Calculated properties

## B2 PdBe in Pm-3m
PBE results
volume: 11.3 Å³ per atom
measured: volume 11.13 Å³/atom (diffraction)

## Ca5 Ir3 N10 Sr2 in #99
r²SCAN results
volume: 16.0 Å³ per atom

## Br1 Tl1 in #160
rev-vdW-DF2 results
volume: 40.7 Å³ per atom
measured: Br1 Tl1 (Pm-3m): volume 31.52 Å³/atom (diffraction)

## K2CoAs2 in Cmcm
r²SCAN+rVV10 results
volume: 27.5 Å³ per atom

## O12 Re2 Y5 in #12
r²SCAN results
volume: 13.1 Å³ per atom

## anatase TiO2 in I41/amd
r²SCANh results
volume: 11.3 Å³ per atom
measured: volume 11.36 Å³/atom (diffraction)

## Ni5 Te6 Zr3 in #1
r²SCAN+rVV10 results
volume: 22.4 Å³ per atom

## K4Na5Li3Bi4 in P-43m
PBE results
volume: 29.2 Å³ per atom

## Ag1 Mn1 O6 Te1 in #5
PBE results
volume: 12.4 Å³ per atom

## Ag1 Ba2 O8 P2 in #12
HSE06 results
volume: 16.7 Å³ per atom

## Cr1 Mg2 Mn2 O8 in #12
r²SCAN+U results
volume: 10.9 Å³ per atom

## H7 Ti4 in #215
PBE results
volume: 7.7 Å³ per atom

## theta-Al2O3 in #12
r²SCAN results
volume: 9.4 Å³ per atom
measured: volume 9.37 Å³/atom (diffraction)

## Mn2 O6 Re1 Tc1 in #146
r²SCAN results
volume: 11.0 Å³ per atom

## Tl2LaF5 in P63/mmc
PBE results
volume: 21.2 Å³ per atom

## Ba1 Ge2 Lu2 O8 in #148
r²SCAN results
volume: 12.8 Å³ per atom

## SrEuRu4Ge4 in P4/mmm
r²SCAN results
volume: 18.9 Å³ per atom

## Bi2 Si1 Ti5 in #140
r²SCAN results
volume: 18.2 Å³ per atom

## Ba1 Cu2 Ge2 in #129
r²SCAN results
volume: 20.0 Å³ per atom

## La2Cu8Zn9 in R-3m
r²SCAN results
volume: 15.2 Å³ per atom

## Be1 Ge1 N2 in #115
HSE06 results
volume: 9.1 Å³ per atom

## TaBeP in Pnma
r²SCAN results
volume: 12.5 Å³ per atom

## Ge1 K1 P1 Rh2 in #62
r²SCAN+rVV10 results
volume: 20.5 Å³ per atom

## Be3 Ir1 in #223
PBE results
volume: 10.0 Å³ per atom

## ThP2S6 in P42/m
r²SCAN+rVV10 results
volume: 26.2 Å³ per atom

## Cs2 S2 Se1 in #36
PBE results
volume: 37.3 Å³ per atom

## VRuAs in P4/nmm
r²SCAN results
volume: 14.9 Å³ per atom

## C2 Ta1 W1 in #160
r²SCAN results
volume: 10.8 Å³ per atom

## BaHgSn in P63/mmc
PBE results
volume: 34.9 Å³ per atom
measured: volume 33.17 Å³/atom (diffraction)

## O3 Ra1 Ti1 in #148
r²SCANh results
volume: 14.9 Å³ per atom

## Br2 Ni1 S2 Se4 in #2
r²SCAN+rVV10 results
volume: 25.3 Å³ per atom

## Cl4 Cs2 Pd1 in #123
HSE06 results
volume: 38.8 Å³ per atom
measured: volume 36.76 Å³/atom (diffraction)